Computed values

monoclinic GaTe by r²SCAN+rVV10 -> cell volume per atom 30.4 Å^3/atom; vs expt.: volume 29.94 Å³/atom (diffraction)
LiY2Rh2 (#127) by DFT-PBEsol -> mass density 6.47 g/cc, energy relative to competing phases 106 meV/atom, N(EF) 0.71 per eV per atom
YSc7C6 (#146) by DFT-HSE06 -> calculated minimum direct energy gap 0.99 eV, calculated electronic band gap Eg with SOC included 0.99 eV
AgPb4V3O12 (P-3), (2-1-11) surface by DFT-r2SCAN -> γ_surf 0.39 J m⁻²
Na2Al2Si2Te2Se5S (#1) by derived from HSE06, and from the study of doping limits (r²SCAN+rVV10, against HSE06's band edges) -> energy difference between the n-type and p-type doping limits 0.61 eV
LaSc3TaCN4 (C2/m), (100) surface by DFT-r2SCAN -> vacuum work function 1.95 eV
AlGeSbO6 (#102) by DFT-r2SCAN -> bulk modulus 235 GPa
Zr6In2C5 (#166), treated as non-magnetic by DFT-r2SCAN -> cell volume per atom 15.4 Å^3/atom
SrY3GaS3 (#221), (100)-oriented surface by DFT-r2SCAN -> r²SCAN adsorption energy E_ads of molecularly adsorbed NH3 -0.93 eV
Sc3Ag2Zn2 (#12) by DFT-r2SCAN -> mass density 5.99 g/cc, E_coh 3.23 eV per atom, N(EF) 0.704 per eV per atom
LiMg4SbTe3 (#160), neutral V_Te by r²SCAN+rVV10 -> vacancy-induced change in total magnetic moment 0.00 μ_B
MoPd2 (#12) by DFT-r2SCAN -> magnetic moment 0.00 μ_B/atom
Th3Ni3As4 (I-43d) by DFT-HSE06 -> calculated minimum direct energy gap 1.62 eV
Cs2GeSb2 (#15) by DFT-HSE06 -> calculated band-gap energy 1.07 eV
Ga2O3 (#62) by DFT-r2SCAN -> rigidity modulus 81 GPa, elastic modulus 212 GPa; vs expt.: Ga2O3 (β, C2/m): shear modulus 88 GPa (298 K, Voigt average of measured single-crystal stiffnesses), Young's modulus 228 GPa (298 K, Voigt average of measured single-crystal stiffnesses)
Ti5Ge4N3 (#166), (0001)-oriented surface by DFT-r2SCAN -> γ_surf 1.07 J m⁻²
KTl4In5Se10 (#140) by r²SCAN+rVV10 -> formation energy from the elements -0.75 eV per atom
ordered Ta7Te3.5Se9.5 (#1) by DFT-r2SCAN -> formation energy from the elements -0.77 eV per atom
TlIn(BO3)2 (#148) by r²SCAN+rVV10 -> energy separation to the next conduction band at the CBM 4.06 eV, minimum splitting between the top two valence bands near the VBM 0.35 eV, hole effective mass in the lightest direction 1.30 m₀, hole effective mass in the heaviest direction 3.08 m₀, energy separation between the VBM and the opposite-spin valence band edge 0.00 eV, splitting between the top two valence bands at the VBM 0.66 eV
Zr3Ru12AlC4 (#65) by DFT-r2SCAN -> rigidity modulus 165 GPa, elastic modulus 413 GPa
Ba3Al3TaSi2O14 (#150), H_i by r²SCAN, against HSE06's band edges -> defect donor level below the conduction band edge 1.99 eV, acceptor energy level EA measured from the top of the valence band 4.15 eV, depth of the defect's deepest level from the nearer band edge 1.99 eV, formation energy of interstitial H⁺ with the Fermi level at the valence band maximum (H2 gas reference) -2.06 eV
Ni2GaSb (#63) by DFT-r2SCAN -> rigidity modulus 59 GPa, elastic modulus 155 GPa
NbVO5 (#85), (001)-oriented surface by DFT-r2SCAN -> γ_surf 0.34 J m⁻²
Mo2SeS3 (Pnma), (001) surface by DFT-r2SCAN -> γ_surf 0.04 J m⁻²
Cd2ScTaO6 (#14) by DD-r²SCANH with spin-orbit coupling -> DD-r²SCANH Eg(min. direct) − Eg(fundamental) 0.00 eV
Na2Ra2BaHgAs2S2 (#164), neutral V_S, sulfur chemical potential at its upper limit by DFT-r2SCAN -> defect formation energy 4.85 eV
Ba2SrTeO6 (#12) by r²SCAN+rVV10 for the defects, against the other code's G0W0 band edges -> Fermi-level limit for hole doping measured upward from the one-shot GW valence band top 1.47 eV, depth of the n-type pinning level below the G₀W₀ quasiparticle CBM 1.70 eV
NaCuO2 (C2/m) by r²SCAN+U+rVV10 -> formation energy from the elements -1.14 eV per atom
YAcO3 (#62) by DFT-HSE06 -> calculated band-gap energy 5.87 eV
TlScS2 (R-3m) by DFT-HSE06 -> calculated minimum direct energy gap 2.61 eV, calculated electronic band gap Eg with SOC included 1.19 eV; vs expt.: TlScS2 (P63/mmc): band gap 1.51 eV (optical)
CaZr3ON3 (Pm-3m) by DFT-r2SCAN -> formation energy from the elements -1.95 eV per atom
Ti2BN (#194) by DFT-r2SCAN -> mass density 4.91 g/cc, energy relative to competing phases 35 meV/atom, E_coh 6.52 eV per atom, N(EF) 0.25 per eV per atom